Calculated properties

formula; space group; case; functional; theoretical band gap [eV]; observed
TiZnIn2; P4/mmm; -; WC; 0.00; -
Ga5Si; P-62m, #189; -; HSE06; 0.00; -
NbTa3N4O4; Cm, #8; -; DD-r2SCANH; 3.34; -
ZnSr2; I4/mcm, #140; -; r2SCAN; 0.00; -
AgHg2AlSe2S2; Cm; -; GW (G0W0@r2SCAN); 0.90; -
Cu2SrSe2; P-3m1, #164; -; LDA; 0.56; -
V2MoCr; Fm-3m; +1.5% uniaxial strain along [110]; HISS; 0.00; -
tantala (Ta2O5); Pmmn, #59; +3% axial strain along [010] at fixed cross-section; HSE06; 3.66; unstrained Ta2O5 (phase not stated): band gap 3.9 eV
BaCaP2As2; P-1; -; PBEsol; 0.00; -
BiIrSr2O6; P-1, #2; cell parameters taken from Ba2IrBiO6; LDA; 0.00; -
In2GaAlO6; P-6m2; +2.4% biaxial strain in the (0001) plane, other dimensions held; LDA; 1.41; -
SrZrO3; Pnma; -1% biaxial strain in the (001) plane; evGW0@r2SCAN; 5.70; -
Ga2Ge2O7; C2/m, #12; cell parameters taken from Sc2Ge2O7; HSE06; 3.44; -
InCu; P6_3/mmc, #194; -; MS2; 0.00; -
PdP2O6; Pmna; -; r2SCANh; 3.32; -
WTaS4; P1, #1; -; optB86b-vdW; 0.00; -
zinc-blende cadmium sulphide; F-43m, #216; -; r2SCANh; 2.12; band gap 2.53 eV (zincblende)
Be6Te5O; P31m; -; DD-PBE0; 2.05; -
Al2Co3Cd; P4/mmm, #123; -; r2SCAN; 0.00; -
Zn2SrCs2Se4; C2/m, #12; -; evGW0@PBEsol; 3.13; -
Au2ScHgSi2; P-6m2, #187; +4.5% isotropic strain within the (0001) plane; M06-SX; 0.00; -
Ba4AsCl5; Immm, #71; -; HSE06; 2.32; -
half-Heusler ScPdSb; F-43m; +1.5% biaxial strain in the (001) plane; HSE12; 0.44; unstrained ScPdSb (F-43m): band gap 0.23 eV
AgNCO; Cmcm, #63; +1.6% isotropic strain within the (010) plane; rVV10; 1.87; unstrained AgNCO (Cmcm): optical gap 4.0 eV (optical)
GaIr2W; P4/mmm, #123; -; r2SCAN; 0.00; -
AlGaBP3; Imm2, #44; -; HSE06; 1.48; -
HfCa4Ba2O8; I4/mmm, #139; -; HSE06; 4.40; -
V5NbHf2S12; P1, #1; +3.6% biaxial strain in (001), no Poisson relaxation; optB88-vdW; 0.49; -
Ga3AlP4; P3m1, #156; +3.6% shear, axes [0001] and [1-100]; HSE06; 2.07; -
BaZrN2; P4/nmm; at 4 GPa; BLYP; 1.18; BaZrN2 (P4/nmm) at ambient pressure: band gap 1.97 eV (polycrystal, optical absorption edge)
strontium diazenide (SrN2); C2/c, #15; -; PBEsol; 0.00; -
CaPb2SnTe4; P4/mmm; -; evGW0@PBEsol; 0.74; -